{"formula": "O₆TaTiV", "sg": "P4₂nm", "xc": "DFT (r2SCAN)", "remark": "without LO-TO splitting", "top zone-centre optical mode [cm^-1]": 835}
{"formula": "BNdO₆W", "sg": "P2₁", "xc": "r²SCANh", "remark": "without LO-TO splitting", "top zone-centre optical mode [cm^-1]": 1492}
{"formula": "MgPb₄S₄Se", "sg": "I4/m", "xc": "DFT (r2SCAN)", "remark": "without LO-TO splitting", "top zone-centre optical mode [cm^-1]": 229}
{"formula": "cesium perrhenate", "sg": "Cmc2₁", "xc": "PBE0", "remark": "without LO-TO splitting", "top zone-centre optical mode [cm^-1]": 1031}
{"formula": "Li15Cu9Ti8Ge4O36", "sg": "P-1", "xc": "r²SCAN+U", "remark": "without LO-TO splitting", "top zone-centre optical mode [cm^-1]": 763}
{"formula": "calcium titanate", "sg": "Pca2₁", "xc": "DFT (r2SCAN)", "remark": "without LO-TO splitting", "top zone-centre optical mode [cm^-1]": 832}
{"formula": "lithium tantalate", "sg": "Pnma", "xc": "r²SCANh", "remark": "without LO-TO splitting", "top zone-centre optical mode [cm^-1]": 844}
{"formula": "Ba₂O₇Ta₂", "sg": "Cmcm", "xc": "DFT (r2SCAN)", "remark": "without LO-TO splitting", "top zone-centre optical mode [cm^-1]": 866}
{"formula": "As₆H₄Si₂Zn₃", "sg": "I-42d", "xc": "r²SCANh", "remark": "without LO-TO splitting", "top zone-centre optical mode [cm^-1]": 2265}
{"formula": "NdTiTaO6", "sg": "Pc", "xc": "r²SCANh", "remark": "without LO-TO splitting", "top zone-centre optical mode [cm^-1]": 860}
{"formula": "bismuth oxide", "sg": "Pa-3", "xc": "DFT (r2SCAN)", "remark": "without LO-TO splitting", "top zone-centre optical mode [cm^-1]": 633}
{"formula": "O₄SeZr", "sg": "P2₁/m", "xc": "r²SCAN+D4", "remark": "without LO-TO splitting", "top zone-centre optical mode [cm^-1]": 879}
{"formula": "BaF₂O₃W", "sg": "P2₁", "xc": "hybrid DFT (HSE06)", "remark": "without LO-TO splitting", "top zone-centre optical mode [cm^-1]": 994}
{"formula": "AlNOZn", "sg": "Pna2₁", "xc": "r²SCANh", "remark": "without LO-TO splitting", "top zone-centre optical mode [cm^-1]": 822}
{"formula": "CuTa3O8", "sg": "Ibam", "xc": "r²SCANh", "remark": "without LO-TO splitting", "top zone-centre optical mode [cm^-1]": 873}
{"formula": "WO3", "sg": "P2/c", "xc": "DFT (r2SCAN)", "remark": "without LO-TO splitting", "top zone-centre optical mode [cm^-1]": 1075}
{"formula": "H₃P₉Si₇", "sg": "P3", "xc": "DFT (r2SCAN)", "remark": "without LO-TO splitting", "top zone-centre optical mode [cm^-1]": 2202}
{"formula": "O₁₂SmTa₃Y₂", "sg": "C2/c", "xc": "DFT (r2SCAN)", "remark": "without LO-TO splitting", "top zone-centre optical mode [cm^-1]": 826}
{"formula": "La2Gd2Cu2TiO10", "sg": "P21/c", "xc": "r²SCAN+U", "remark": "without LO-TO splitting", "top zone-centre optical mode [cm^-1]": 756}
{"formula": "YAcO3", "sg": "Pnma", "xc": "DFT (r2SCAN)", "remark": "without LO-TO splitting", "top zone-centre optical mode [cm^-1]": 611}
{"formula": "Li2AgAuS2", "sg": "C2/m", "xc": "r²SCANh", "remark": "without LO-TO splitting", "top zone-centre optical mode [cm^-1]": 398}
{"formula": "B₂HfO₅", "sg": "Pbcn", "xc": "DFT (r2SCAN)", "remark": "without LO-TO splitting", "top zone-centre optical mode [cm^-1]": 1516}
{"formula": "Al₇N₈Y", "sg": "P3m1", "xc": "DFT (r2SCAN)", "remark": "without LO-TO splitting", "top zone-centre optical mode [cm^-1]": 779}
{"formula": "Ge₇Mn₆O₃₀Ti₅", "sg": "P-1", "xc": "r²SCAN+U", "remark": "without LO-TO splitting", "top zone-centre optical mode [cm^-1]": 862}
{"formula": "ferric arsenate", "sg": "Cmmm", "xc": "r²SCAN+U", "remark": "without LO-TO splitting", "top zone-centre optical mode [cm^-1]": 793}
{"formula": "AlCdNaS₄Sr", "sg": "Pc", "xc": "DFT (r2SCAN)", "remark": "without LO-TO splitting", "top zone-centre optical mode [cm^-1]": 454}
{"formula": "NbO₆RbSc₂", "sg": "R-3", "xc": "PBE0", "remark": "without LO-TO splitting", "top zone-centre optical mode [cm^-1]": 707}
{"formula": "zinc-blende aluminum antimonide", "measured": "highest zone-centre phonon 319 cm⁻¹ (infrared reststrahlen reflectivity)", "xc": "HSEsol", "remark": "without LO-TO splitting", "top zone-centre optical mode [cm^-1]": 323}
{"formula": "Li₅S₅U", "sg": "C2/m", "xc": "DFT (r2SCAN)", "remark": "without LO-TO splitting", "top zone-centre optical mode [cm^-1]": 405}
{"formula": "CaLa2Se4", "sg": "I-42d", "xc": "HSEsol", "remark": "without LO-TO splitting", "top zone-centre optical mode [cm^-1]": 189}
{"formula": "Ba2Y2ZrTiN6", "sg": "C2", "xc": "HSEsol", "remark": "without LO-TO splitting", "top zone-centre optical mode [cm^-1]": 759}
{"formula": "As₂F₇HfPr₃", "sg": "R3m", "xc": "DFT (r2SCAN)", "remark": "without LO-TO splitting", "top zone-centre optical mode [cm^-1]": 475}